First-principles data

At the PBEsol level, C substituting for Ge in wurtzite SiGe (P63mc) (1 in 24) (remark: doubtful) shows an energy of substitution of 1.28 eV. According to MACE-MPA-0 (machine-learned potential), dhcp cobalt metal (#194) has an average volume per atom of 10.9 Å³/atom. Experiment gives Co (Fm-3m) a volume of 11.13 Å³/atom (291 K, diffraction). At the PBE level, a neutral Zn vacancy in Mg2ZnO3 (Immm) (30-atom cell, from the pure elements) shows a ΔE_f of 4.54 eV. According to PBEsol, the (11-20) surface of Cr2NCl (P3m1) (4.7 Å film) (remark: doubtful) has an electron affinity (EA) of 4.51 eV. At the SevenNet-0 (machine-learned potential) level, the (0 0 1) surface of hübnerite (manganese tungsten oxide) (t_film = 10.0 Å) shows an E_surf of 0.87 J/m2. At the PBE level, tetragonal Lu1 O8 V2 Y1 (#82) shows a static relative permittivity of 17.5. At the PBE+D3(BJ) level, phosphorus substituting for selenium (P(Se)) in orthorhombic Cu3 S1 Se2 (#63) (site fraction 1/12) (remark: doubtful: it includes the strain energy of another functional's geometry) shows an energy of substitution of 0.37 eV. According to PBEsol, the orthorhombic Mo5 Nb1 (0 1 0) surface (#65) (t_film = 6.7 Å) has an electronic DOS in a window of about ±0.2 eV centered on the Fermi energy of 0.963 states/eV per atom. According to r²SCAN, a nanosheet of Cr2 Ge1 Se6 Si1 has a max. atomic spin moment m_s of 2.973 μB. At the LDA level, the neutral nickel self-interstitial (Ni(i)) in trigonal nickel sulphide (#164) (36-atom supercell, Ni-rich conditions) (remark: doubtful: it includes the strain energy of another functional's geometry) shows a ΔE_f of 0.54 eV. According to PBE+D3(BJ), hexagonal tantalum(IV) selenide (#194) has an a-axis length of 3.422 angstrom and a lattice parameter c of 12.66 angstrom. In the lab, TaSe2 (P63/mmc) shows a = 3.436 Å (powder XRD). At the PBE level, the trigonal Al1 In1 N2 (11-20) surface (#156) (t_film = 8.3 Å) shows an IP of 5.31 eV.